With r²SCAN, we obtain for Na₃VS₃Se [R3m, No. 160] a volume of 40.3 Å³/atom.

Calculations on Ge2Sn2S3Se [R3m] with MS-PBEl yield a volume of 23.5 Å³/atom.

With MACE-MPA-0+D3(BJ) (machine-learned potential), we obtain for Na2LaBiTeS3 [Pm] a volume of 26.0 Å³/atom.

With GGA-PBEsol, we obtain for MgVO2 [C2/m] (-1% uniaxial strain along [100]) a volume of 9.2 Å³/atom.

Calculations on Pt10SiGe [P-1] with HSE yield a volume of 15.1 Å³/atom.

Calculations on LaPbSOCl [Pm, No. 6] with HSE yield a volume of 26.4 Å³/atom.

With rev-vdW-DF2, we obtain for BiSc₃In₂N₆ [P3m1, No. 156] a volume of 12.7 Å³/atom.

Calculations on Ir₄As₄TeSe₃ [R3, No. 146] with HISS yield a volume of 17.9 Å³/atom.

Calculations on Lu₂AuCuGe₂ [P3m1, No. 156] with PET-OMAD-S (machine-learned potential) yield a volume of 18.5 Å³/atom.

Calculations on Al4P2AsSb [Pmm2] with PET-OMAD-S+D3(BJ) (machine-learned potential) yield a volume of 22.3 Å³/atom.

Calculations on Al₅As₂Sb₃ [I4̄m2, No. 119] with r²SCAN yield a volume of 26.7 Å³/atom.

Calculations on BaIr₂Cu [R3m, No. 160] (-3.6% equibiaxial strain in (0001)) with r2SCAN+SOC yield a volume of 21.5 Å³/atom.

With HSE, we obtain for TiW [I4/mmm, No. 139] a volume of 16.1 Å³/atom.

With PET-OMat-S (machine-learned potential), we obtain for LaLiBi₂ [P4/nmm, No. 129] a volume of 28.8 Å³/atom.

Calculations on MgRuPd₂ [P4/mmm, No. 123] with GGA-PBEsol yield a volume of 14.6 Å³/atom.

Calculations on ScAl3N4 [Amm2] with GGA-PBEsol yield a volume of 11.4 Å³/atom.

With PBEsol+U, we obtain for Zr₃SnO [Pm3̄m, No. 221] a volume of 17.7 Å³/atom.

With SOGGA, we obtain for ZrPb₂ [Cmcm, No. 63] a volume of 24.3 Å³/atom.

Calculations on C54 TiGe₂ [Fddd, No. 70] (-0.5% equibiaxial strain in (001)) with PET-MAD-S 1.6 (machine-learned potential) yield a volume of 15.8 Å³/atom. In the lab, unstrained TiGe2 (Fddd) shows a volume of 15.97 Å³/atom (diffraction).

Calculations on SnSi₆C [Cm, No. 8] with GFN1-xTB (tight binding) yield a volume of 19.5 Å³/atom.

With r²SCAN, we obtain for LaAgZn2 [F-43m] a volume of 21.1 Å³/atom.

Calculations on W3MoS4O4 [Pm] (-3% uniaxial strain along [100]) with BEEF-vdW yield a volume of 15.8 Å³/atom.

Calculations on Ga2Al3N5 [R3m] (at 2 GPa) with PET-OMAD-S (machine-learned potential) yield a volume of 10.7 Å³/atom.

With r²SCAN, we obtain for Ba₂Sr₂P₂O [I4/mmm, No. 139] a volume of 28.5 Å³/atom.